Calculated properties

Mg₂SnGeN₄ [Pmn2₁], -0.5% axial strain in the [100] direction / HSE06 / volume: 12.6 Å³/atom
Pt2CuAl [P4/mmm] / HSE12 / volume: 13.7 Å³/atom
Cs₂VI₃F [Immm], +1% axial strain in the [010] direction / PBEsol / lowest optical phonon at the zone centre (negative if imaginary): 25.37 cm⁻¹
Zn₃Mg₂STe₄ [R3m] / r²SCANh / calculated band gap: 1.45 eV
MgCdZn₂ [Cmmm] / MACE-MPA-0 (machine-learned potential) / shear modulus (Hill average): 10.34 GPa / Young's modulus (Hill average): 28.78 GPa / Poisson's ratio (Hill average): 0.391 / longitudinal speed of sound in a polycrystal: 3.121 km/s / transverse speed of sound in a polycrystal: 1.319 km/s / elastic Debye temperature: 167.3 K
BaSrMo₂O₈ [Pm], +1.6% biaxial strain parallel to (100) / HSE06 / calculated smallest direct gap: 5.658 eV / energy relative to the unstrained cell: 1.282 meV/atom / mean in-plane stress, positive in tension: 0.787 GPa [experiment: BaSrMo2O8 (alloy, I41/a): band gap 4.71 eV (nanostructure, UV-visible absorption)]
In₂Ga₃P₄Sb [R3m] / PBEsol / volume: 23.9 Å³/atom
Sr₃Sc₄O₉ [R-3] / r2SCAN / volume: 13.7 Å³/atom
CaZr₂TeO₈ [Cmmm], -3% biaxial strain parallel to (001) / SevenNet-l3i5+D3(BJ) (machine-learned potential) / volume: 12.6 Å³/atom
GdIr₂Ga₂ [I4/mmm], -1% axial strain in the [001] direction / PBEsol / volume: 17.5 Å³/atom
Hf₂Ta₃Rh [R-3m] / LAK (remark: doubtful: it includes the strain energy of another functional's geometry) / formation energy: -0.29 eV/atom
HgCd₃SSe₃ [Cm] / SevenNet-0 (machine-learned potential) / shear modulus (Hill average): 12.99 GPa / Young's modulus (Hill average): 35.56 GPa / highest zone-centre vibration of the computed cell: 241.0 cm⁻¹ / Poisson's ratio (Hill average): 0.369 / longitudinal speed of sound in a polycrystal: 3.305 km/s / transverse speed of sound in a polycrystal: 1.506 km/s
TlAlPAs [Cm] / LDA (remark: doubtful: the gap is so narrow that the bands may be inverted) / hole mass (harmonic mean over directions): 0.067 m_e
Sc2Te [I4/mmm] / optB86b-vdW / density of states within about 0.2 eV of the Fermi level: 0.959 states/eV per atom
Fe₅Pb [P-3m1] / optB88-vdW / density of states within about 0.2 eV of the Fermi level: 0.684 states/eV per atom / spin polarisation near the Fermi level: -23.51 % / largest spin moment on one atom: 2.482 μB
gold(I) sulfide [Pn-3m] / PBEsol / Poisson's ratio (Hill average): 0.479 / longitudinal speed of sound in a polycrystal: 2.960 km/s / transverse speed of sound in a polycrystal: 0.590 km/s / elastic Debye temperature: 69.63 K
In₂N [R-3m], in the unit cell of Sc₂N / LDA / density of states within about 0.2 eV of the Fermi level: 0.283 states/eV per atom
Bi₂OS₂ [P4/nmm], -3% biaxial strain parallel to (110) / HSE06+D3 / calculated smallest direct gap: 1.062 eV / energy relative to the unstrained cell: 22.86 meV/atom / mean in-plane stress, positive in tension: -5.948 GPa [experiment: unstrained Bi2OS2 (tetragonal layered, CeOBiS2 type, P4/nmm): band gap 0.99 eV (powder, diffuse reflectance)]
ScAlN2 [R-3m], +3% biaxial strain in the (0001) plane, other dimensions held / HSE06 / calculated band gap: 1.61 eV
Hg₂CdSeTe₂ [Cm] / HSEsol / calculated band gap: 0.18 eV
HgTa₂O₆ [Imm2] / GAM / volume: 13.6 Å³/atom
ZrMoPt₄ [Pmmm] / r2SCAN (remark: without LO-TO splitting) / highest zone-center phonon: 211 cm-1
ZrPtAg₂ [Cmcm] / SOGGA / volume: 17.2 Å³/atom
La₂SnSe₄ [C2/m] / optB88-vdW / hole mass (harmonic mean over directions): 0.670 m_e
BaCaNi [P21/m], +1% uniaxial strain along [100] / SevenNet-0 (machine-learned potential) (remark: doubtful: it relaxed to a cell whose proportions differ from the given one's by over 8%) / energy relative to the unstrained cell: 0.172 meV/atom / uniaxial stress, positive in tension: 0.161 GPa
TiCrN [P4/nmm] / PET-OMat-S (machine-learned potential) / lowest optical phonon at the zone centre (negative if imaginary): 177.2 cm⁻¹
vanadium(V) oxide [P-1], uniaxial ε_[100] = +2%, ε⊥ = 0 / optB88-vdW / calculated smallest direct gap: 1.857 eV [experiment: unstrained V2O5 (Pmmn): smallest direct gap 2.3 eV (powder, diffuse reflectance)]
La2ZrTaGe2 [Immm] / optB88-vdW / formation energy: -0.55 eV/atom
ZrTa₂MoB₄ [Pmm2] / PET-MAD-S 1.6 (machine-learned potential) / lowest optical phonon at the zone centre (negative if imaginary): 109.0 cm⁻¹
nickel monoaluminide [Pmmn] / SCAN+rVV10 / volume: 12.0 Å³/atom [experiment: NiAl (Pm-3m): volume 11.96 Å³/atom (diffraction)]
Mg₄Zn₂S₄TeSe [Cm] / HSE12 / electron effective mass: 0.22 m_e
Ba₄Te₃O [Pm-3m] / PBEsol / hole mass (harmonic mean over directions): 1.142 m_e / shear modulus (Hill average): 20.04 GPa / Young's modulus (Hill average): 50.50 GPa / highest zone-centre vibration of the computed cell: 132.2 cm⁻¹ / Poisson's ratio (Hill average): 0.260 / longitudinal speed of sound in a polycrystal: 3.457 km/s